Computed values

## BaSr2As2 in P-3m1
LDA results
mean electronic relative permittivity: 7.957
long-wavelength refractive index (mean over directions): 2.821

## InAlGa2P4 (indium aluminum gallium phosphide) in #25
PBEsol results
mean electronic relative permittivity: 10.21
long-wavelength refractive index (mean over directions): 3.195

## Rb2Pb2S3 (rubidium lead sulfide) in #12
PBEsol results
mean electronic relative permittivity: 6.402
long-wavelength refractive index (mean over directions): 2.530

## MgAg2GeS4 in #111
PBEsol results
remark: doubtful
mean electronic relative permittivity: 7.309
long-wavelength refractive index (mean over directions): 2.704

## Ag2PbTiS2Se2 in #5
r2SCAN results
remark: doubtful
mean electronic relative permittivity: 9.718
long-wavelength refractive index (mean over directions): 3.117

## HfZr2GeO8 in #121
PBEsol results
mean electronic relative permittivity: 5.147
long-wavelength refractive index (mean over directions): 2.269
birefringence (extraordinary less ordinary index): -0.098

## NaGeAs in R3m
PBEsol results
remark: doubtful
mean electronic relative permittivity: 12.70
long-wavelength refractive index (mean over directions): 3.564

## AgNO3 in #167
r²SCAN+D4 results
mean electronic relative permittivity: 3.476
long-wavelength refractive index (mean over directions): 1.865
birefringence (extraordinary less ordinary index): -0.383
expt.: AgNO3 (Pbca): refractive index 1.744 (293 K)

## GaAl3BP5 in #160, (0001)-plane biaxial strain: +1%
PBEsol results
remark: doubtful
mean electronic relative permittivity: 9.527
long-wavelength refractive index (mean over directions): 3.087

## MgTlBiCl6 (magnesium thallium bismuth chloride) in #149, (11-20)-plane biaxial strain: +1.2%
N12 results
mean electronic relative permittivity: 3.244
long-wavelength refractive index (mean over directions): 1.801

## Lu2O3 in Pnma, on the lattice of Y2O3
r2SCAN results
mean electronic relative permittivity: 4.443
long-wavelength refractive index (mean over directions): 2.108
expt.: unstrained Lu2O3 (Ia-3): electronic permittivity 4, refractive index 1.9349 (single crystal, at 589.3 nm, small-prism refractometry)

## BaYCuS3 (barium yttrium copper sulfide) in #63, applied [001]–[010] shear of +2.25%
PBEsol results
remark: doubtful
mean electronic relative permittivity: 7.006
long-wavelength refractive index (mean over directions): 2.647

## Zr3GeO8 in #47
PBEsol+U results
mean electronic relative permittivity: 5.192
long-wavelength refractive index (mean over directions): 2.279

## CuGaBr4 in C2
r²SCAN+D4 results
mean electronic relative permittivity: 3.808
long-wavelength refractive index (mean over directions): 1.951

## Mg4InGaSb2N8 in #6
r²SCAN+D3(BJ) results
mean electronic relative permittivity: 5.319
long-wavelength refractive index (mean over directions): 2.306

## Mg6Te5S in #6
r2SCAN results
mean electronic relative permittivity: 4.840
long-wavelength refractive index (mean over directions): 2.200

## MgCd3S2Se2 in #42
r²SCAN+D4 results
mean electronic relative permittivity: 5.340
long-wavelength refractive index (mean over directions): 2.311

## GaAlIn2N4 (gallium aluminum indium nitride) in #7
PBEsol results
remark: doubtful
mean electronic relative permittivity: 6.610
long-wavelength refractive index (mean over directions): 2.571

## Na2Li2CaP2 (sodium lithium calcium phosphide) in #166, fixed Na2Li2SrP2 cell
SG4 results
remark: doubtful
mean electronic relative permittivity: 8.354
long-wavelength refractive index (mean over directions): 2.890

## NaLiZnTe2 (sodium lithium zinc telluride) in #156
PBEsol results
remark: doubtful
mean electronic relative permittivity: 7.015
long-wavelength refractive index (mean over directions): 2.649

## SrCuAgGeS3Se in P1
PBEsol results
remark: doubtful
mean electronic relative permittivity: 9.086
long-wavelength refractive index (mean over directions): 3.014

## CuBS2 in I-42d
r2SCAN results
mean electronic relative permittivity: 7.784
long-wavelength refractive index (mean over directions): 2.790

## CuAlSTe in #24
r2SCAN results
remark: doubtful
mean electronic relative permittivity: 7.405
mean lattice thermal conductivity at 300 K: 4.280 W/(m K)
mean lattice thermal conductivity at 300 K with a single isotope of each element: 4.321 W/(m K)
long-wavelength refractive index (mean over directions): 2.721

## K2CdBr4 (potassium cadmium bromide) in #12
PBEsol results
mean electronic relative permittivity: 3.446
long-wavelength refractive index (mean over directions): 1.857